Calculations on cubic Fe4Ni8In3Ga (Pm-3m, No. 221) with r2SCAN yield a density of states within about 0.4 eV of the Fermi level of 0.800 states/eV per atom, a spin polarisation near the Fermi level of -49.34 % and a largest spin moment on one atom of 3.209 μB. Calculations on Sr2LaMn2O7 (I4mm) (spins alternating (110) planes) with PBEsol yield a density of states within about 0.4 eV of the Fermi level of 0.152 states/eV per atom, a largest spin moment on one atom of 2.992 μB and an energy relative to the ferromagnetic start of 37.46 meV per Mn atom. As measured, Sr2LaMn2O7 (bilayer Ruddlesden-Popper, tetragonal, type-A AFM, I4/mmm) has an ordered moment of 2.63 μB (for Mn, 20 K, single crystal neutron diffraction). Calculations on V3Se (I-42m) with r2SCAN yield a density of states within about 0.4 eV of the Fermi level of 0.845 states/eV per atom. Calculations on CoZr4N5 (I4/m) (spins alternating (110) planes) with HSE06 yield a density of states within about 0.4 eV of the Fermi level of 0.177 states/eV per atom, a largest spin moment on one atom of 2.158 μB and an energy relative to the ferromagnetic start of 38.92 meV per Co atom. With PBEsol, we obtain for orthorhombic SmPdGe (Cmcm, No. 63) (in the unit cell of SmAuGe) a density of states within about 0.4 eV of the Fermi level of 2.889 states/eV per atom and a largest spin moment on one atom of 5.553 μB. With MGGAC, we obtain for orthorhombic CZGS (Ama2, No. 40) a density of states within about 0.4 eV of the Fermi level of 0.296 states/eV per atom. With HSE06, we obtain for Li5MnPt6 (Immm) (remark: not the ground state) a density of states within about 0.4 eV of the Fermi level of 0.249 states/eV per atom, a spin polarisation near the Fermi level of -2.39 % and a largest spin moment on one atom of 4.356 μB. Calculations on orthorhombic ScMnGe (Pnma, No. 62) with vdW-DF-cx yield a density of states within about 0.4 eV of the Fermi level of 0.825 states/eV per atom and a largest spin moment on one atom of 2.409 μB. Calculations on tetragonal NbSi5C6 (P-4m2, No. 115) with HLE17 yield a density of states within about 0.4 eV of the Fermi level of 0.261 states/eV per atom. With PBEsol, we obtain for monoclinic Ca3MgAl16 (Pm, No. 6) a density of states within about 0.4 eV of the Fermi level of 0.453 states/eV per atom. With PBEsol, we obtain for monoclinic La2Ni2O5 (C2/c, No. 15) (at 6 gigapascals) a density of states within about 0.4 eV of the Fermi level of 0.266 states/eV per atom, a spin polarisation near the Fermi level of -30.19 % and a largest spin moment on one atom of 0.871 μB. With optB88-vdW, we obtain for AlP2N3 (P-3m1) a density of states within about 0.4 eV of the Fermi level of 0.181 states/eV per atom. Calculations on monoclinic Zr4HfTaMo2C8 (C2/m, No. 12) ((001) plane strained biaxially by +2%) with PBEsol yield a density of states within about 0.4 eV of the Fermi level of 0.351 states/eV per atom, an energy relative to the unstrained cell of 15.49 meV/atom and a mean in-plane stress, positive in tension of 10.48 GPa. With LDA (VWN), we obtain for tetragonal Co2PtNi9 (P4/mmm, No. 123) a density of states within about 0.4 eV of the Fermi level of 1.432 states/eV per atom, a spin polarisation near the Fermi level of -59.68 % and a largest spin moment on one atom of 1.738 μB. With r2SCAN+D3(BJ), we obtain for monoclinic Hf2Zr2S5Te3 (Pm, No. 6) (-1.2% uniaxial strain parallel to [001]) a density of states within about 0.4 eV of the Fermi level of 0.146 states/eV per atom, an energy relative to the unstrained cell of 1.332 meV/atom and a uniaxial stress, positive in tension of -1.274 GPa. With r2SCAN, we obtain for CuGa2Te4 (Ama2) a density of states within about 0.4 eV of the Fermi level of 0.367 states/eV per atom and an energy relative to the I-42m order of 0.312 meV/atom.